Computed values

Calculations on cubic Ag2O (Pn-3m) with r²SCAN yield a volume of 18 Å³ per atom. Experimentally, it has a volume of 17.98 Å³/atom (diffraction).

Calculations on ordered Mg₀.₇₅Zn₀.₂₅Se (Cm, No. 8) with LDA yield a volume of 25 Å³ per atom.